Ga2SiS5 (space group P1); r²SCAN+rVV10; magnetic moment per atom: 0.00 μB per atom
KBaRuF6 (space group I-4); HSE06; calculated energy gap: 2.72 eV
MgMnAl2O6 (space group R-3); r²SCAN; theoretical density: 4.25 g/cm^3; energy relative to competing phases: 53 meV atom⁻¹; crystal binding energy relative to isolated atoms: 5.75 eV per atom
Cu4PdO5 (space group P42/m); HSE06; E_f: -0.69 eV per atom
CdAlGeAs3 (space group C2); r²SCAN+rVV10; volume: 24.2 Å³ per atom
Nb12MoSn3 (space group Pmmm); r²SCAN; bulk modulus B: 177 GPa
Ti2MnIn (space group Fm-3m); r²SCAN; theoretical density: 6.35 g/cm^3; energy relative to competing phases: 188 meV atom⁻¹; crystal binding energy relative to isolated atoms: 3.82 eV per atom; total DOS at the Fermi energy: 1.65 per eV per atom
CoPd2Te2 (space group Ibam); PBEsol; electron-phonon-coupling-weighted log-average phonon energy: 12.8 meV; product λ⟨ω²⟩ of EPC constant and mean square phonon frequency: 41 meV²
Sc2WO6 (space group P-31m); r²SCAN; volume: 11.3 Å³ per atom
SrCaNd2Co4 (space group Pm), (001) surface; r²SCAN; surface energy per unit area: 0.41 J/m^2
MnFeCo2 (space group Pmm2), (111) surface; r²SCAN; surface energy per unit area: 2.31 J/m^2
ScTa6Ge (space group Pmma); r²SCAN; E_f: -0.21 eV per atom
Ba2Al2Se5 (space group P21/c); r²SCAN; calculated energy gap: 2.80 eV
Cs2LiCu3F12 (space group R-3m); HSE06; calculated direct band gap: 3.04 eV; theoretical density: 4.34 g/cm^3; energy relative to competing phases: -28 meV atom⁻¹
cobalt ditelluride (CoTe2) (space group R-3m); r²SCAN+rVV10; E_f: -0.12 eV per atom; vs observed: CoTe2 (Pnnm): formation enthalpy = -19.5 kcal/mol (measured at 603-723 K, corrected to 298 K with estimated heat capacity change, emf cell)
iridium(III) oxide (Ir2O3) (space group P-1); r²SCAN; theoretical density: 13.02 g/cm^3; energy relative to competing phases: 112 meV atom⁻¹; crystal binding energy relative to isolated atoms: 5.30 eV per atom; total DOS at the Fermi energy: 0.56 per eV per atom
B5AsN4 (space group P1); r²SCAN+rVV10; theoretical density: 3.10 g/cm^3; energy relative to competing phases: 253 meV atom⁻¹; crystal binding energy relative to isolated atoms: 6.27 eV per atom
In4BiAs3 (space group I-42m); r²SCAN+rVV10; magnetic moment per atom: 0.00 μB per atom
NbMoO3BrF4 (space group P-1), (001) facet; r²SCAN+rVV10; valence band maximum below the vacuum level: 8.15 eV
Li4NbO5 (space group C2/c); spin-polarised G0W0@HSE06; HSE06+G0W0 offset of the lowest empty d level above the conduction band minimum: 2.80 eV
Co2PdS4 (space group R3m); PBEsol; shear modulus G: 42 GPa; modulus of elasticity in tension: 115 GPa
ScIn3O6 (space group R-3); r²SCAN; magnetic moment per atom: 0.00 μB per atom
rocksalt titanium nitride; PBEsol; volume: 9.3 Å³ per atom; vs observed: volume = 9.51 Å³/atom (diffraction)
Ta2NiH3 (space group Cc); derived from the RPA on the volume (on r²SCAN's orbitals); density calculated in the random-phase approximation: 13.34 g/cm^3